{"compound": "stishovite (silica)", "space_group": "No. 136", "system": "+1% strain applied along the [110] axis", "method": "PBEsol+D3(BJ)", "average volume per atom [Å3/atom]": 7.9, "experiment": "unstrained SiO2 (P42/mnm): volume 7.77 Å³/atom (300 K, diffraction)"}
{"compound": "CrB-type niobium monoboride", "space_group": "No. 63", "system": "-1% strain applied along the [010] axis", "method": "PBEsol", "distance from boron to the furthest atom in its first coordination sphere [Å]": 1.879, "average Poisson strain [%]": 0.191}
{"compound": "RbLiS", "space_group": "P4/nmm", "method": "r2SCAN", "hole effective mass (harmonic mean over directions) [m_0]": 1.107}
{"compound": "AuCuPd2", "space_group": "No. 156", "method": "PBEsol", "elastic constant C13 [GPa]": 134.0, "elastic constant C33 [GPa]": 285.9, "elastic constant C44 [GPa]": 44.41, "direction-averaged Drude plasma frequency [eV]": 5.749, "free-carrier plasma energy in the ab plane [eV]": 6.087, "ħω_p,c [eV]": 5.004}
{"compound": "cubic cesium silver indium chloride", "system": "at the lattice parameters of Cs2AgBiCl6", "method": "PBEsol", "remark": "doubtful", "ε(0)": 15.2}
{"compound": "GaYN2", "space_group": "No. 156", "method": "PBEsol", "average volume per atom [Å3/atom]": 14.6}
{"compound": "B2 rhodium aluminide", "system": "at the lattice parameters of RhGa", "method": "PBEsol", "calculated energy band gap [eV]": 0.00}
{"compound": "potassium tetrafluoroaurate (KAuF4)", "space_group": "No. 140", "system": "at the lattice parameters of KBrF4", "method": "PBEsol", "mean nearest-neighbour distance [Å]": 2.067, "average distance from the Au site to its 4 nearest neighbors [Å]": 1.935}
{"compound": "Li3As", "space_group": "P63/mmc", "method": "PBEsol", "average volume per atom [Å3/atom]": 15.7, "experiment": "volume 16.27 Å³/atom (diffraction)"}
{"compound": "Ca2PbN2", "space_group": "I4/mmm", "method": "PBEsol", "Voigt–Reuss–Hill shear modulus [GPa]": 61.09, "E_VRH [GPa]": 147.1, "elastic constant C11 [GPa]": 158.6, "elastic constant C12 [GPa]": 44.54, "elastic constant C13 [GPa]": 39.76, "elastic constant C33 [GPa]": 181.1}
{"compound": "GaScN2", "space_group": "No. 156", "method": "RPBE", "average volume per atom [Å3/atom]": 13.6}
{"compound": "B2NP", "space_group": "No. 115", "system": "-1.5% (001) biaxial strain", "method": "PBE0@PBE", "calculated energy band gap [eV]": 2.68}